First-principles data

crystal  symmetry  system  measured  theory  remark  result
FeAu₂In  No. 47  +3% uniaxial strain along [100]  -  PBEsol+DMFT  -  largest lasting moment of a d shell in the paramagnet 2.463 μB; largest instantaneous moment of a d shell 2.656 μB
ordered Pd₅Se₀.₅S₃.₅  No. 1  -2% uniaxial strain along [010]  -  HSE06 hybrid DFT  -  density of states within about 0.4 eV of the Fermi level 0.319 states/eV per atom
Sn2Ge2SeTe3  Pm  +1.6% uniaxial strain along [010]  -  r²SCAN0  -  calculated band gap 1.48 eV
Ti₂TaVGe₂  No. 71  -  -  r²SCAN+SOC  -  volume 15.9 Å³ per atom
ScMnBr₅  No. 15  -  -  r2SCAN meta-GGA  -  volume 33.0 Å³ per atom
Mg₄Li₃Ge  No. 166  -  -  r2SCAN meta-GGA  -  volume 18.8 Å³ per atom
Sr₂YCo₃O₈  No. 140  -  -  PBE+U  -  energy of formation -2.35 eV per atom
Li2HfZr3N6  Cm  at 6 GPa  -  r²SCAN+rVV10  -  calculated smallest direct gap 2.221 eV
LaAlP₂O₆  No. 166  at 5 GPa  -  DFT (PBEsol)  -  volume 11.0 Å³ per atom
bismuth oxytelluride  No. 139  -  a = 3.98, c = 12.7 Å (tetragonal layered)  DFT (PBEsol)  -  lattice constant a 3.968 Å; lattice constant c 12.62 Å; density 9.652 g/cm³; mean distance to the nearest neighbour 2.548 Å
Ag₄HF₃  No. 221  -  -  PET-MAD-S 1.6 (machine-learned potential)  -  elastic constant C11 96.54 GPa; elastic constant C12 62.52 GPa; elastic constant C44 -6.58 GPa
Cr₂Hf₂C₃  No. 160  -1% biaxial strain in the (10-10) plane  -  DFT (PBEsol)  -  volume 11.1 Å³ per atom
BaAl₂ZrO₆  No. 14  at 10 GPa  -  vdW-DF-C09  -  mean electron mass 0.82 electron masses
NpF4  I41/amd  -  NpF4 (monoclinic, ZrF4 type, C2/c): density = 6.8 g/cm³  DFT (PBEsol)  -  density 6.647 g/cm³; mean distance to the nearest neighbour 2.185 Å; lattice constant a 6.951 Å; lattice constant c 6.474 Å; mean distance from the F site to its 4 nearest neighbours 2.396 Å
tungsten trisulphide  No. 221  +1% uniaxial strain along [111]  -  r2SCAN meta-GGA  -  calculated band gap 0.00 eV
ordered GeS₀.₂Te₀.₈  No. 166  -  -  WC  doubtful: it includes the strain energy of another functional's geometry  energy of formation -0.17 eV per atom